When Ga2Al2N3Sb (Pm) (on the lattice of Ga2Al2N3As) is calculated with DFT-LDA, the DOS within ~0.2 eV of E_F is 0.159 states/eV per atom. We ran GGA-PBEsol on Li3Au (Fm-3m, cubic) (remark: doubtful) and found that its lattice parameter a is 6.211 angstrom and its mean nearest-neighbour (NN) spacing is 2.689 angstrom. In the lab, Li3Au (Fm-3m) shows a = 6.302 Å (diffraction). We ran rev-vdW-DF2 on ordered GeS0.5Se0.25Te0.25 (Pm, monoclinic) (+2% biaxial strain in the (001) plane) (remark: doubtful) and found that its lattice parameter c is 10.78 angstrom, its longest Ge–neighbour distance in the first coordination sphere is 2.803 angstrom and its (001) out-of-plane strain is -0.982 %. We ran SCAN on strontium digallide (SrGa2) (P6/mmm, hexagonal) and found that its atomic volume is 25.6 Å³/atom. We ran GGA-PBEsol on VWO5 (Amm2) and found that its mass density is 6.002 g cm⁻³, its mean nearest-neighbour (NN) spacing is 1.869 angstrom, its lattice parameter a is 3.723 angstrom, its lattice parameter b is 3.753 angstrom, its lattice parameter c is 12.47 angstrom and its average distance from the V site to its 5 nearest neighbors is 1.891 angstrom. We ran GGA-PBEsol on lithium aluminium chloride (LiAlCl4) (P-42c, tetragonal) and found that its E_f is -1.69 eV/atom. When In3GaYN5 (R3m, rhombohedral) is calculated with GGA-PBE, the atomic volume is 15.7 Å³/atom. We ran GGA-PBEsol on ordered AlP0.5Sb0.5 (R3m, rhombohedral) and found that its E_f is -0.26 eV/atom. When TiTaNiAl9 (Fmm2, orthorhombic) is calculated with GGA-PBEsol, the computed band-gap energy is 0.00 eV. We ran Stillinger-Weber (force field) on ordered Zn0.5Hg0.5Se0.5Te0.5 (R3m, rhombohedral) (-1.5% biaxial strain in the (10-10) plane) and found that its atomic volume is 27.3 Å³/atom. We ran HSE06@PBE on ordered In0.75Al0.25P (Amm2, orthorhombic) (-2% uniaxial strain along [010]) and found that its computed band-gap energy is 1.66 eV. As measured, In0.75Al0.25P (alloy, P63mc) has a band gap of 2.05 eV (nanostructure, 300 K, cathodoluminescence). We ran PET-OMat-S (machine-learned potential) on ordered Cd0.625Zn0.375S0.125Se0.875 (R3m, rhombohedral) and found that its C44 is 16.40 GPa. When InGaO3 (R32) (+1.2% biaxial strain in the (0001) plane) is calculated with GGA-PBE, the E_strain is 3.398 meV/atom and the average in-plane normal stress (+ tensile, − compressive) is 4.083 GPa. When Pu2C3-type diyttrium tricarbide (+0.75% biaxial strain in the (001) plane) is calculated with GGA-PBEsol, the DOS within ~0.4 eV of E_F is 0.360 states/eV per atom, the E_strain is 1.160 meV/atom and the average in-plane normal stress (+ tensile, − compressive) is 2.194 GPa. We ran TPSS on D03 triiron silicide (on the lattice of Fe3Al) and found that its DOS within ~0.2 eV of E_F is 0.779 states/eV per atom, its Fermi velocity averaged over the Fermi surface is 2.887 10⁵ m/s, its spin polarization around the Fermi energy is -19.58 % and its largest atomic spin magnetic moment is 2.549 μ_B. As measured, unstrained Fe3Si (D0_3 (AlFe3 type), Fm-3m) has an ordered moment of 2.2 μB (for Fe, 0 K, C site). When ZrTaMn (Imma, orthorhombic) (-3% biaxial strain in the (010) plane, other dimensions held) is calculated with GGA-PBEsol, the computed band-gap energy is 0.00 eV. We ran GGA-PBEsol on HfNF (F-43m, cubic) and found that its Voigt–Reuss–Hill shear modulus is 91.21 GPa, its E_VRH is 241.2 GPa, its C11 is 471.2 GPa, its C12 is 103.5 GPa and its C44 is 54.69 GPa. When CoPbH3 (Cmcm, orthorhombic) (at 4 GPa) is calculated with r2SCAN+rVV10, the atomic volume is 10.2 Å³/atom. We ran GGA-PBEsol on YAl2N3 (Cmc21, orthorhombic) (+2% uniaxial strain along [010]) (remark: doubtful) and found that its hole effective mass (harmonic mean over directions) is 1.414 m₀. We ran DFT-LDA on TaNbBi2 (Imm2) and found that its mass density is 13.08 g cm⁻³, its mean nearest-neighbour (NN) spacing is 2.834 angstrom, its lattice parameter a is 3.773 angstrom, its lattice parameter b is 3.793 angstrom, its lattice parameter c is 12.28 angstrom and its average distance from the Bi site to its 6 nearest neighbors is 2.839 angstrom. We ran GGA-PBE on C-type lanthanum sesquioxide and found that its computed smallest valence-to-conduction band gap at the same k-point is 3.729 eV. Experimentally, La2O3 (C-form, Ia-3) has an optical gap of 5.6 eV (film, onset of strong absorption, UV absorption edge). When W3Ag (P2/m, monoclinic) (-2% uniaxial strain along [010]) is calculated with GGA-PBE, the lattice parameter a is 2.709 angstrom, the lattice parameter b is 4.461 angstrom, the lattice parameter c is 5.577 angstrom, the mass density is 16.66 g cm⁻³, the mean nearest-neighbour (NN) spacing is 2.709 angstrom and the shortest Ag–neighbor distance in the first coordination shell is 2.709 angstrom. We ran PET-OMat-S (machine-learned potential) on ordered Ba0.5Sr0.5Cd2Si2 (Cm, monoclinic) and found that its atomic volume is 24.0 Å³/atom. We ran r²SCAN on ordered Hf0.5Ti0.5SiO4 (Immm, orthorhombic) (remark: without LO-TO splitting) and found that its highest Γ-point phonon frequency is 892 cm^-1.